Simulation summary

Calculations on AgAcSe2 in R-3m, rhombohedral with r2SCAN+rVV10 yield a calculated density of 7.54 g/cm^3 and a cohesive energy of 4.54 eV atom⁻¹.
Calculations on CuSi4P3 in Cm, monoclinic with DFT (r2SCAN) yield a calculated density of 3.03 g/cm^3, a cohesive energy of 4.28 eV atom⁻¹ and a D(EF) of 0.105 per eV per atom.
With DFT (r2SCAN), we obtain for MnNi2Ir in P4/mmm, tetragonal a volume per atom of 12 Å3/atom.
Calculations on ScH2(BH4) in Pban with DFT (PBE) yield a volume per atom of 7 Å3/atom.
With DFT (r2SCAN), we obtain for NiAs2 in C2/c, monoclinic a volume per atom of 18 Å3/atom. Experiment gives NiAs2 (Pnnm) a volume of 16.29 Å³/atom (diffraction).
Calculations on NaCuMn2O6 in P6_3/mcm, hexagonal with DFT (r2SCAN) yield a magnetization M of 0.0 μB/atom.
Calculations on KMo2F7 in I4/mmm, tetragonal with r2SCAN+U yield a calculated density of 4.48 g/cm^3 and an energy relative to competing phases of 94 meV/atom.
With r2SCAN+U, we obtain for Ba4Mn2Nb2O11 in Pm, monoclinic a volume per atom of 15 Å3/atom.
With DFT (r2SCAN), we obtain for YbOsIrB2 in Fdd2, orthorhombic (NSP calculation) a heat of formation of -0.6 eV atom⁻¹.
With r2SCAN+rVV10, we obtain for CsKGe2I6 in R3, rhombohedral a volume per atom of 42 Å3/atom.
With DFT (PBE), we obtain for La3RhTe4 in R3m, rhombohedral a volume per atom of 36 Å3/atom.
With DFT (r2SCAN), we obtain for AgHgSBr in P2/m, monoclinic a calculated density of 6.62 g/cm^3, an energy relative to competing phases of -30 meV/atom and a cohesive energy of 2.29 eV atom⁻¹. As measured, AgHgSBr (orthorhombic) has a density of 6.59 g/cm³ (X-ray density).
With DFT (r2SCAN), we obtain for CaIr4ZnB4 in F222, orthorhombic a calculated density of 10.79 g/cm^3, an energy relative to competing phases of 104 meV/atom, a cohesive energy of 6.14 eV atom⁻¹ and a D(EF) of 0.13 per eV per atom.
Calculations on CoAuSb2 in P-3m1, trigonal with DFT (r2SCAN) yield a heat of formation of 0.0 eV atom⁻¹.
Calculations on FeO in R-3m, rhombohedral with r2SCAN+U yield a heat of formation of -1.3 eV atom⁻¹. Experimentally, FeO (Fm-3m) has a formation enthalpy of -271.9 kJ/mol, or -1.409 eV/atom (298 K).
Calculations on Ba3AlSb3 in Cmce, orthorhombic with hybrid DFT (HSE06) yield a calculated VBM–CBM gap of 1.0 eV.